DFT results

SrCaMg4Al4N8 (P1), +2.25% biaxial strain in (001), no Poisson relaxation by DFT (PBEsol) => theoretical band gap 2.07 eV
L12 Ni3Si, -1% biaxial strain parallel to (110) by HSE06 hybrid DFT => theoretical band gap 0.00 eV; vs lab value: unstrained Ni3Si (Pm-3m): band gap 0 eV (metallic, no gap)
tetragonal YNbO4 (I41/a) by r2SCAN meta-GGA => theoretical band gap 4.33 eV; vs lab value: YNbO4 (monoclinic fergusonite, C2/c): band gap 4.55 eV (powder, UV-vis diffuse reflectance)
Cu2MnSiSSe3 (Cm) by HSE06 hybrid DFT => theoretical band gap 2.03 eV
HfTe5 (Cmcm), +1.5% uniaxial strain along [001] by r2SCAN+D3(BJ) => theoretical band gap 0.00 eV; vs lab value: unstrained HfTe5 (Cmcm): band gap 0.02 eV (single crystal, Arrhenius fit of resistance)
B20 RuSi, uniaxial strain ε = +0.8% along [110] by r2SCAN meta-GGA => theoretical band gap 0.26 eV; vs lab value: unstrained RuSi (P213): band gap 0.26 eV (electrical transport)
NpAsS (P4/nmm), +1.5% biaxial strain parallel to (001) by HISS => theoretical band gap 0.00 eV
SrZrSO6 (P312) by DD-r2SCANH => theoretical band gap 5.31 eV
LiGa3 (Cmmm) by r2SCAN meta-GGA => theoretical band gap 0.00 eV
GaAl4BP6 (P3m1) by LAK => theoretical band gap 1.42 eV
Ga7AlSe5S3 (P3m1), +2.25% shear deformation between [1-100] and [11-20] by HSE06+D3 => theoretical band gap 2.01 eV
C2CdN2Se2 (P21/c) by optB88-vdW => theoretical band gap 2.39 eV